B1 scandium monoantimonide | DFT (PBEsol) | Poisson's ratio (Hill average) 0.275 | longitudinal speed of sound in a polycrystal 4.657 km/s | transverse speed of sound in a polycrystal 2.595 km/s | elastic Debye temperature 296.2 K
rutile stannic oxide (P4₂/mnm, #136), at 1.5 GPa | PBE0@PBE | calculated smallest direct gap 3.525 eV; vs observed: SnO2 (P42/mnm): band gap = 3.6 eV (n-type)
LaPt2B2C (I4/mmm) | TPSS (remark: doubtful: it includes the strain energy of another functional's geometry) | formation energy -0.67 eV per atom
3R-copper indium oxide | TPSS | calculated band gap 0.32 eV
AlBN₂ (R3m, #160) | PBEsol on HSE06 bands+SOC | hole mobility at 300 K (in the basal plane) 52.08 cm²/(V s) | hole mobility at 300 K (along c) 11.19 cm²/(V s) | hole mobility at 300 K (in the strained plane, on average) 52.08 cm²/(V s) | hole mobility at 300 K (normal to the strained plane) 11.19 cm²/(V s)
WRuN (P4/nmm, #129) | TPSS (remark: doubtful: it includes the strain energy of another functional's geometry) | formation energy -0.02 eV per atom
B1 titanium monocarbide, -1.5% uniaxial strain along [111] | DFT (PBE) | resistivity times mean free path, ρλ (in the basal plane) 25.11 10⁻¹⁶ Ω m² | resistivity times mean free path, ρλ (along c) 20.60 10⁻¹⁶ Ω m² | energy relative to the unstrained cell 2.935 meV/atom | uniaxial stress, positive in tension -6.021 GPa
SrZnPF (P4/nmm, #129) | DFT (PBEsol) | volume 17.7 Å³ per atom; vs observed: volume = 18.31 Å³/atom (diffraction)
LaCu₂ (P6/mmm, #191) | PET-OMat-S (machine-learned potential) | elastic constant C44 15.09 GPa | Poisson's ratio (Hill average) 0.399 | longitudinal speed of sound in a polycrystal 3.498 km/s | transverse speed of sound in a polycrystal 1.433 km/s | elastic Debye temperature 175.9 K
half-Heusler NbRuSb (F-43m) | GW (G0W0@PBE) | calculated band gap 0.59 eV
Al₃AsSb₂ (I4̄m2, #119) | PBE0@PBE | calculated band gap 2.18 eV
Ta₂NbCN₂ (P6̄m2, #187) | DFT (r2SCAN) | resistivity times mean free path, ρλ (along c) 78.66 10⁻¹⁶ Ω m²
MoVC₂ (R3̄m, #166) | DFT (r2SCAN) | resistivity times mean free path, ρλ (in the basal plane) 6.101 10⁻¹⁶ Ω m² | resistivity times mean free path, ρλ (along c) 6.149 10⁻¹⁶ Ω m²
LiCdP (F4̄3m, #216), on the lattice of LiZnP | optB88-vdW | lowest optical phonon at the zone centre (negative if imaginary) 272.2 cm⁻¹
AgCuSn₂ (P3̄m1, #164) | DFT (r2SCAN) | lowest optical phonon at the zone centre (negative if imaginary) 90.30 cm⁻¹
TiC2 (P6/mmm) | DFT (PBEsol) | formation energy 0.40 eV per atom
BaMg₂Sb₂ (P3̄m1, #164), +1.6% biaxial strain in the (0001) plane, other dimensions held | PBE+D3 | energy relative to the unstrained cell 4.944 meV/atom | mean in-plane stress, positive in tension 1.444 GPa
CsICl2 (R-3m) | PBEsol0 | calculated smallest direct gap 4.240 eV
Al₄As₃P (P4̄3m, #215) | GFN1-xTB (tight binding) | bulk modulus 69 GPa
HfMoVC₂ (R3m, #160) | LDA (VWN) | density of states within about 0.2 eV of the Fermi level 0.318 states/eV per atom
rock-salt scandium monosulphide (Fm3̄m, #225), +2% biaxial strain in the (111) plane | PET-MAD-S 1.6 (machine-learned potential) | volume 18.1 Å³ per atom; vs observed: unstrained ScS (Fm-3m): volume = 17.23 Å³/atom (diffraction)
vacancy-ordered double perovskite cesium hexachlorostannate(IV) | DFT (PBEsol) | calculated band gap 2.61 eV; vs observed: optical gap = 4.39 eV (powder, UV-vis absorption edge)
Nb₆SnSb (Pm3̄, #200) | PET-OMAD-S (machine-learned potential) | formation energy -0.28 eV per atom
niobium metal (Im3̄m, #229), at 6 GPa | DFT (PBEsol) | bulk modulus 202 GPa; vs observed: Nb (Im-3m) at ambient pressure: bulk modulus = 170.2 GPa (298 K, isothermal)